First-principles data

At the PBEsol level, a Bi_Ge center in Si3C2Ge (P3m1) (1/4 substitution) shows a N(E) within ~0.4 eV of EF of 0.215 states/eV per atom.
At the PBEsol level, the (111) surface of L12 Fe3Pt (Pm-3m) (10.6 Å film) shows a N(E) within ~0.2 eV of EF of 1.242 states/eV per atom, a spin polarization around the Fermi energy of -51.23 % and a maximum atom-resolved spin moment of 2.799 Bohr magnetons.
According to LAK, a Sb_Se center in FeSe (P4/nmm) (x_Sb = 6.25%) (remark: doubtful) has a N(E) within ~0.4 eV of EF of 0.788 states/eV per atom.
At the PBE+D4 level, the (100) surface of In2AlN3 (Cmc21) (15.4 Å film) shows an ionization potential of 5.20 eV.
At the PBE level, WGe2(001) (I4/mmm) (film 12.3 angstroms in thickness) shows a N(E) within ~0.2 eV of EF of 0.703 states/eV per atom.
At the rSCAN level, a (110) film of AlAs (about 10 Å thick) shows an ionization potential of 5.66 eV.
According to PBE, MgZnF4 (P-421m) has an average volume per atom of 11.8 Å³ per atom.
According to r2SCAN, ZrSiC2 (R3m) has a CBM effective mass of 0.52 m₀.
At the PET-OMat-S (machine-learned potential) level, Ni6Al2In7 (R3) shows an average volume per atom of 17.3 Å³ per atom.
At the PET-OMat-S+D3(BJ) (machine-learned potential) level, CdAs2 (I4_122) shows a C44 of 30.99 GPa and a Voigt-Reuss-Hill Poisson ratio ν_VRH of 0.313.
At the PBEsol level, the (110) surface of AgCuNiSn (F-43m) (8.7 Å film) shows a WF of 4.52 eV.
At the PBE level, rock-salt ScSb (Fm-3m) shows a heat of formation of -0.95 eV atom⁻¹. Experimentally, ScSb (Fm-3m) has a formation enthalpy of -224 kJ/mol (298 K, direct synthesis calorimetry).